Simulation summary

At the PBE+D3(BJ) level, Bi2SbAsS4I4 [Pm] shows a formation energy of -0.54 eV per atom.
At the DFT (PBEsol) level, In6AlGaSe8 [P-42m] shows a formation energy of -0.48 eV per atom.
At the r2SCAN meta-GGA level, Ti4CrMoN6 [C2/m] (remark: doubtful: it includes the strain energy of another functional's geometry) shows a formation energy of -1.47 eV per atom.
At the DFT (PBE) level, Hf2Sn2Te3SSe4 [P1] shows a formation energy of -0.51 eV per atom.
According to r2SCAN meta-GGA, In5GaSbAs5 [Cm] has a formation energy of -0.35 eV per atom.
According to DFT (PBE), La2YScO6 [Pm] has a formation energy of -3.46 eV per atom.
At the DFT (PBEsol) level, Cr2SbTe [P-6m2] shows a formation energy of 0.10 eV per atom.
At the PBE+D3(BJ) level, SeS5 [C2] shows a formation energy of -0.06 eV per atom.
According to r2SCAN+D3(BJ), InGa5Te6 [Cm] has a formation energy of -0.41 eV per atom.
At the DFT (PBEsol) level, NaLaO2 [I41/amd] shows a formation energy of -2.75 eV per atom.
According to PET-OMat-S (machine-learned potential), Sr2N [R-3m] has a formation energy of -0.58 eV per atom.
At the DFT-LDA level, NaAgH2F4 [C2/m] (remark: doubtful: it includes the strain energy of another functional's geometry) shows a formation energy of -1.90 eV per atom.
At the r2SCAN+D4 level, Bi5SbSeTe8 [Cm] (remark: doubtful: it includes the strain energy of another functional's geometry) shows a formation energy of -0.25 eV per atom.
At the DFT (PBEsol) level, In3Al3Sb4As2 [Cm] shows a formation energy of -0.12 eV per atom.
At the DFT-LDA level, a 2D form of BiInSb2Te6 [Cm] (1L) (remark: doubtful: it includes the strain energy of another functional's geometry) shows a formation energy of -0.11 eV per atom.
According to PET-OMat-S (machine-learned potential), AlN [Fm-3m] has a formation energy of -1.29 eV per atom. Experimentally, AlN (P63mc) has a formation enthalpy of -318 kJ/mol (298.15 K).
According to r2SCAN meta-GGA, CaSn3Se3S [Pm-3m] has a formation energy of -0.89 eV per atom.
At the PET-MAD-S 1.6 (machine-learned potential) level, Sc3InN4 [R-3m] shows a formation energy of -1.65 eV per atom.
According to r2SCAN meta-GGA, a 2D form of WTiSe4 (remark: doubtful: it includes the strain energy of another functional's geometry) has a formation energy of -0.80 eV per atom.
At the DFT (PBEsol) level, Ba2SiGe3 [C222_1] shows a formation energy of -0.50 eV per atom.
At the revPBE+D3(BJ) level, In3GaSe4 [Cm] (remark: doubtful: it includes the strain energy of another functional's geometry) shows a formation energy of -0.48 eV per atom.
According to DFT (PBEsol), tetragonal perovskite SrHfO3 has a formation energy of -3.48 eV per atom. In experiments on SrHfO3 (Pnma), the formation enthalpy is -1784 kJ/mol (298 K, Kubaschewski's thermochemical tables).
According to MACE-MPA-0 (machine-learned potential), Mo2CrN3 [P-6m2] has a formation energy of -0.40 eV per atom.
According to DFT (PBE), Sn2Pb6Se5Te3 [Pm] (remark: doubtful: it includes the strain energy of another functional's geometry) has a formation energy of -0.46 eV per atom.